First-principles data

When Ir1 Li1 Sn4 (space group I4/mcm) is calculated with r2SCAN meta-GGA, the shear modulus is 56 GPa and the Young's modulus is 137 GPa. We ran r2SCAN+U on Cr1 Ge1 Mn1 O6 (space group Pnc2) and found that its largest atomic moment is 2.63 μB, its magnetisation is 0.00 T and its lead of parallel spins over the best other order is -6 meV per magnetic atom. When Fe1 O7 Sc1 Zn4 (space group R3m) is calculated with r2SCAN+U, the largest atomic moment is 3.77 μB, the magnetisation is 0.00 T and the lead of parallel spins over the best other order is -229 meV per magnetic atom. We ran r2SCAN+U on Cr1 F6 K2 Mg1 (space group Cmmm) and found that its largest atomic moment is 3.11 μB, its magnetisation is 0.00 T and its lead of parallel spins over the best other order is -2 meV per magnetic atom. We ran DD-r2SCANH with spin-orbit coupling on KMgAs (space group P4/nmm) and found that its theoretical band gap is 2.4 eV. We ran r2SCAN+rVV10 on Cl1 Hg1 (space group P2<sub>1</sub>/c) and found that its theoretical band gap is 2.9 eV. In the lab, Cl1 Hg1 (I4/mmm) shows a band gap of 3.5 eV. When UO<sub>2</sub>(O<sub>2</sub>)·4H<sub>2</sub>O (space group C2/c) is calculated with r2SCAN meta-GGA, the net magnetic moment is 0.0 μB/atom. We ran r2SCAN+rVV10 on Ge2 S1 Se1 (space group Pmc2<sub>1</sub>) and found that its volume is 22 Å³/atom. When Ga4 Lu1 Ti2 (space group I4/mmm) is calculated with r2SCAN meta-GGA, the largest atomic moment is 0.71 μB, the magnetisation is 0.00 T, the size of the spin polarisation at Fermi level is 0.0 % and the lead of parallel spins over the best other order is -11 meV per magnetic atom. We ran r2SCANh on Hg1 Na2 O2 (space group I4/mmm) and found that its formation energy is -1.2 eV/atom. When Al2 Pb2 Sb2 Te3 (space group R-3m) is calculated with r2SCAN+rVV10, the net magnetic moment is 0.0 μB/atom. When β-SbO<sub>2</sub> (space group C2/c) (no spin) is calculated with r2SCAN meta-GGA, the volume is 13 Å³/atom. Experiment gives SbO2 (C2/c) a volume of 12.66 Å³/atom (diffraction). When Li2 Ni1 Si1 (space group F-43m) is calculated with the learned potential PET-OMATPES, at its own relaxed structure and not DFT's, the volume in a learned potential, at its own relaxed structure is 11.24 Å³ per atom, the formation energy in a learned potential, at its own relaxed structures is -0.360 eV per atom and the energy above rivals in a learned potential, at its own relaxed structures is 31 meV per atom. When Li1 N1 Se2 Ta2 (space group R-3m) is calculated with r2SCAN meta-GGA, the net magnetic moment is 0.0 μB/atom. When Cs1 Lu1 O2 (space group P6<sub>3</sub>/mmc) is calculated with HSE06 hybrid DFT, the theoretical least direct gap is 4.43 eV, the density is 7.96 g/cm³ and the energy above competing phases is 12 meV/atom. Experiment gives Cs1 Lu1 O2 (phase not stated) a density of 7.8 g/cm³. When C1 Mn3 Ni1 (space group P-4m2) is calculated with DFT (PBE), the volume is 11 Å³/atom. When Lu2 Pd1 Se4 (space group P2<sub>1</sub>/c) (no spin) is calculated with r2SCAN+rVV10, the volume is 22 Å³/atom. We ran r2SCAN meta-GGA on Cl2 V1 (space group Pnnm) and found that its largest atomic moment is 2.45 μB, its magnetisation is 0.00 T and its lead of parallel spins over the best other order is -9.3 meV per magnetic atom. We ran r2SCAN meta-GGA on H13 Mg2 Rh5 (space group P4/mmm) and found that its volume is 9 Å³/atom. We ran r2SCAN meta-GGA on Cu1 Fe1 (space group P4/mmm) and found that its largest atomic moment is 2.94 μB, its magnetisation is 1.43 T, its size of the spin polarisation at Fermi level is 53 % and its lead of parallel spins over the best other order is 74 meV per magnetic atom. When Fe0.5Cu0.5 (alloy, Fm-3m) is measured, the ordered moment is 2.35 μB (for Fe, low-temperature saturation magnetization). When Cu1 Fe1 (alloy, Fm-3m) is measured, the saturation moment per atom is 1.162 μB (0 K, saturation magnetization). We ran r2SCAN+U on Co1 F2 (space group P-31m) and found that its formation energy is -2.3 eV/atom. Experiment gives Co1 F2 (P42/mnm) a formation enthalpy of -692 kJ/mol (298 K, thermochemical tables). When Ag1 Sc1 Sn1 (space group F-43m) is calculated with r2SCAN meta-GGA, the volume is 23 Å³/atom. When Ag1 Sc1 Sn1 (P-62m) is measured, the volume is 20.94 Å³/atom (293 K, diffraction). We ran DFT (PBE) on B3 Be7 N3 O7 (space group Pmm2) and found that its net magnetic moment is 0.0 μB/atom. When Al2 Ni1 Pt2 (space group P4/m) is calculated with r2SCAN meta-GGA, the formation energy is -0.8 eV/atom.